Computed values

Task: estimate the PBEsol result for the Ni_Ir defect in Co6IrTi in P4/mmm, tetragonal (1 in 4).
Answer: lattice constant a 3.517 Å, lattice constant c 7.158 Å, mean distance from the doped site to its 12 nearest neighbours 2.459 Å and change in volume per atom 0.254 %

Q: What does PBEsol give for the (11-20) surface of Ag3Ga3Mg in R-3m, rhombohedral (8.3 Å film)?
A: The work function is 4.19 eV.

Task: estimate the LDA result for the La_Ba defect in BaCu2S2 in I4/mmm, tetragonal (1 in 5) (remark: doubtful).
Answer: net spin moment of the cell 0.406 μB and largest spin moment on one atom 0.090 μB

Task: estimate the PBEsol result for the P_Sn defect in α-PbO2-type stannic oxide (1 in 8).
Answer: calculated widest gap near the Fermi level 0.714 eV and calculated gap between filled and empty levels 0.000 eV
In experiments on SnO2 (Pbcn), the band gap is 3.74 eV (film, optical transmission).